| Compound | Space group | System | Method | Remark | Result | experiment |
|---|---|---|---|---|---|---|
| Se | R-3 | - | PBE | - | computed smallest direct gap 1.411 eV | Se (P3221): smallest direct gap 1.95 eV (at an unstated temperature) |
| MnCoNi2 | Pmmm, orthorhombic | uniaxial strain ∥ [100]: -3% | LDA | - | density of states within about 0.4 eV of the Fermi level 1.408 states/eV per atom; largest spin moment on one atom 2.555 μB | - |
| MgZnO2 | R3m | - | PBEsol | - | lowest optical phonon at the zone centre (negative if imaginary) 117.1 cm⁻¹; mean electronic relative permittivity 3.865; long-wavelength refractive index (mean over directions) 1.966 | - |
| SrCaNi5Zn5 | Cmm2 | -1.5% uniaxial strain along [100] | PBE | - | volume 15.9 Å³/atom | - |
| GaP | P63/mmc | - | rev-vdW-DF2 | - | elastic constant C33 16.04 GPa; elastic constant C44 2.54 GPa; Poisson's ratio (Hill average) 0.322 | GaP (F-43m): Poisson's ratio 0.31 (single crystal) |
| fluorite-type NiSi2 | - | - | vdW-DF-cx | without LO-TO splitting | highest zone-center phonon 332 cm-1 | - |
| As2Se3 | - | freestanding sheet, biaxial in-plane strain ε = +2.4% | PBEsol | - | lowest optical phonon at the zone centre (negative if imaginary) 24.81 cm⁻¹ | - |
| TiNiAl2 | P3m1, trigonal | - | PBE | - | lattice constant a 2.822 Å; lattice constant c 8.548 Å; density 4.522 g/cm³; mean distance to the nearest neighbour 2.599 Å | - |